Simulation summary

According to HSE06+D3, rock-salt SrSe (space group Fm-3m) has a static permittivity of 9.8. Experimentally, it has a static permittivity of 8.5.
At the revPBE level, rock-salt rubidium bromide (space group Fm-3m) shows a highest phonon at Γ with LO-TO splitting of 108 cm⁻¹ and a LO phonon at Γ of 108 cm⁻¹. When RbBr (Fm-3m) is measured, the zone-centre LO phonon is 127 cm⁻¹ (infrared reflectivity oscillator fit).
According to r2SCAN+U, rutile CrO2 (space group P42/mnm) has a volume of 9.5 Å³/atom. Measurements on it find a volume of 9.50 Å³/atom (diffraction).
At the PBE level, Cs2In2O16Te6 (space group P-1) shows a volume of 19.4 Å³/atom. As measured, it has a volume of 17.95 Å³/atom (298 K, diffraction).
According to HSE06+D3, orthorhombic dicalcium germanide has a volume of 26.3 Å³/atom. In the lab, Ca2Ge (P63mc) shows a volume of 31.39 Å³/atom (diffraction).
According to RPBE, alpha-silver gallate (space group R-3m) has a volume of 12.9 Å³/atom. In the lab, AgGaO2 (Pna21) shows a volume of 13.59 Å³/atom (293 K, diffraction).
According to revPBE+D3, chalcopyrite ZnSnAs2 (space group I-42d) has a lattice constant a of 5.827 Å and a lattice constant c of 11.694 Å. In experiments on ZnSnAs2 (I-42d), a = 5.851, c = 11.702 Å (diffraction).
According to r2SCAN+D4, KYbW2O8 (space group C2/c) (remark: with HSE06's ε∞) has a highest phonon at Γ with LO-TO splitting of 951 cm⁻¹.
According to revPBE, BaNiF4 (barium nickel tetrafluoride) (space group Cmc2_1) has a volume of 15.9 Å³/atom. Measurements on it find a volume of 14.59 Å³/atom (296 K, diffraction).
According to PBE0, rock-salt lanthanum monosulphide (space group Fm-3m) has a lattice constant a of 5.859 Å. Measurements on it find a = 5.854 Å.
At the revPBE level, AsNaS2 (space group P2_1/c) (remark: it relaxed far from the starting structure) shows an energy of formation of -0.58 eV/atom.
At the optB86b-vdW level, rutile titanium(IV) oxide shows an energy of formation of -3.23 eV/atom. Experiment gives it a formation enthalpy of -943.9 kJ/mol (298 K, CODATA review of thermochemical data).